Calculated properties

La2PN (space group #123)
functional: PBE
volume: 23.5 Å³/atom

MgNiF4 (space group Cmmm), (100) surface, 13.2 Å film
functional: MACE-MPA-0 (machine-learned potential)
surface energy: 0.76 J/m2

WMoSe2S2 (space group #156), substitutional Bi impurity at the Se site (next to 3 W), 1 in 8
functional: PBE
remark: doubtful: it includes the strain energy of another functional's geometry
substitution energy: 2.52 eV

Al (space group Fm-3m)
functional: revPBE
volume: 16.7 Å³/atom
expt.: volume 16.60 Å³/atom (diffraction)

wurtzite aluminum antimonide (10-10) surface, 15.0 Å film
functional: PBE0@PBE
computed smallest direct gap: 2.351 eV
expt.: bulk AlSb (zincblende, F-43m): smallest direct gap 2.22 eV (298 K, electroreflectance)

GeSSe, neutral vacant Ge site in a sheet, under -1% of biaxial strain in its plane, 36-atom cell
functional: LDA
largest spin moment on one atom: 0.000 μB

Lu2TaNbO8 (space group P2), neutral Lu vacancy (site 1 of 2), 24-atom cell
functional: r2SCAN
mean outward shift of the defect site's first shell of neighbours: 0.158 Å
largest shift of a host atom: 0.301 Å

Sc2Ge2S5, isolated sheet
functional: revPBE
ionization potential: 6.05 eV

GaAl3O6 (11-20) surface (space group #148), 9.8 Å film
functional: WC
ionization potential: 7.78 eV

BaSr2HfTi2O9 (space group #164)
functional: PBE
density: 6.176 g/cm³
mean distance to the nearest neighbour: 2.155 Å
lattice constant a: 5.701 Å
lattice constant c: 6.981 Å
mean distance from Ba to its 12 nearest neighbours: 2.857 Å
mean distance from Sr to its 12 nearest neighbours: 2.848 Å

InScO3 (11-20) surface (space group #156), 6.7 Å film
functional: r2SCAN
surface energy: 1.52 J/m2

D019 Mg3Sn (0001) surface, 10.3 Å film
functional: r2SCAN
density of states within about 0.2 eV of the Fermi level: 0.365 states/eV per atom